DFT results

At the r2SCAN+rVV10 level, Y4MgS7 [Cm] shows a volumetric mass density of 3.82 g/cc, an E_hull (compound itself excluded from the hull) of 18 meV per atom and an atomization energy per atom of 5.68 eV/atom.

Experimentally, CeSi (Pnma) has a volume of 24.42 Å³/atom (diffraction). According to r²SCAN, cerium monosilicide [No. 62] has an average volume per atom of 24.4 Å³ per atom.

According to r²SCAN, Ti10GeSb6 [No. 162] has a rigidity modulus of 66 GPa and an E of 167 GPa.

Measurements on CaGe2O5 (P1) find a volume of 11.28 Å³/atom (diffraction). At the r²SCAN level, CaGe2O5 [Pbam] shows an average volume per atom of 10.8 Å³ per atom.

According to r²SCAN, YAu3Ga2 [No. 62] has an average volume per atom of 19.6 Å³ per atom.

At the derived from diffusion Monte Carlo on cohesion (with LDA's fixed nodes) and from the RPA on formation and cohesion (on r2SCAN's orbitals) level, (H3O)I [R3m] shows an amount by which the random phase approximation underestimates the cohesive energy of 0.15 eV/atom.

At the r²SCAN level, the (023) surface of Sc4SnS2 [Cmcm] shows a work function of 3.15 eV.

According to r²SCAN, YCo2Si [No. 63] has a bulk modulus B of 134 GPa.

At the GLLB-SC level, GaAsSe [No. 62] shows a theoretical difference between the direct and fundamental band gaps (GLLB-SC) of 0.00 eV.

According to r²SCAN, C36 HfZn2 has a rigidity modulus of 75 GPa and an E of 187 GPa.

At the r²SCAN level, a (110) slab of YNiSn3 [No. 57] (NSP calculation) shows a surface energy per unit area of 0.88 J/m².

At the GGA-PBEsol level, LaNiCd [No. 63] shows an average volume per atom of 21.6 Å³ per atom.

At the r²SCAN level, Zn2Ge2Sb3P [No. 5] shows a formation energy per atom of -0.09 eV/atom.

According to PBEsol+DMFT at 600 K with a fixed double counting, paramagnetic, Nb3Cr3C [Fd-3m] has a PM-state E_gap (DMFT) of 0.0 eV, a m*/m_DFT from DMFT of 1.20, a Sommerfeld constant per formula unit calculated within DMFT of 4.6 mJ/(mol K²), a largest single-axis instantaneous local moment from dynamical mean-field theory of 2.06 μB and a largest long-time local moment (z component, paramagnetic DMFT) of 0.20 μB.

At the r²SCAN level, a (110) slab of NaLi2Bi [No. 225] shows a surface energy per unit area of 0.48 J/m².

When InBi (P4/nmm) is measured, the volume is 29.88 Å³/atom (diffraction). At the r2SCAN+rVV10 level, indium bismuthide [No. 225] shows an average volume per atom of 30.1 Å³ per atom.

In experiments on Ni2Al3 (P-3m1), the Young's modulus is 224 GPa. According to r²SCAN, δ-Ni2Al3 has a rigidity modulus of 100 GPa and an E of 244 GPa.

According to r²SCAN, Pr2Mn3CoGe4 [No. 115] (remark: 4f moments left out) has a largest atomic magnetic moment of 3.75 μB, a net magnetization of 0.28 T, a modulus of the electron spin polarization P(EF) of 1 % and an energy of the lowest non-ferromagnetic order relative to the ferromagnetic state of -85 meV per magnetic atom.

According to HSEsol, Cd2MnTe3 [I-4m2] has a theoretical bandgap energy of 2.08 eV.

At the r²SCAN level, RuBe2 [Fd-3m] shows a formation energy per atom of -0.36 eV/atom.

According to r²SCAN, Ni3VTe4 [No. 215] has a rigidity modulus of 22 GPa and an E of 56 GPa.

According to r2SCAN+U, Sr6Y3Cu8FeO22 [No. 10] has a formation energy per atom of -2.14 eV/atom.

At the r²SCAN level, ordered CaTe0.8S0.2 [No. 71] shows an electronic contribution to the dielectric constant of 5.68, a lowest optical phonon frequency ω_opt(Γ) of 39 cm-1 and a top of the phonon spectrum at Γ with the LO–TO correction applied of 268 cm-1.

According to r²SCAN, TaMo2O6 [No. 136] has an average volume per atom of 11.5 Å³ per atom.

In experiments on TiS2 (P-3m1), the cohesive energy is 4.94 eV per atom (heats of formation). According to the RPA on formation and cohesion (on r2SCAN's orbitals), titanium disulfide [No. 164] has an E_coh (RPA) of 4.75 eV/atom.

According to r²SCAN, a (100) slab of Fe6Ga2B [No. 225] has a surface energy per unit area of 1.85 J/m².

At the r²SCAN level, a (121) slab of orthorhombic triiron boride [No. 62] shows a work function of 4.53 eV.

At the r²SCAN level, silver aluminum sulfide [No. 156] shows a first-stage gravimetric sulfur release capacity of 8.1 %.

At the r²SCAN level, alpha-ThSi2-type lanthanum digermanide shows a bulk modulus B of 70 GPa.

At the derived from the RPA on the spins' coupling (on r2SCAN+U's orbitals) level, SnVO4 [No. 109] (remark: too small to rank the orders) shows a RPA energy of the ferromagnetic state relative to the most stable antiparallel order of 0.0 meV per magnetic atom.

According to r2SCAN+DMFT at 600 K with a fixed double counting, paramagnetic, CaCo5P3 [No. 63] has a PM-state E_gap (DMFT) of 0.0 eV.

According to r²SCAN, a (11-20) slab of TiCo7 [No. 187] has a work function of 4.26 eV.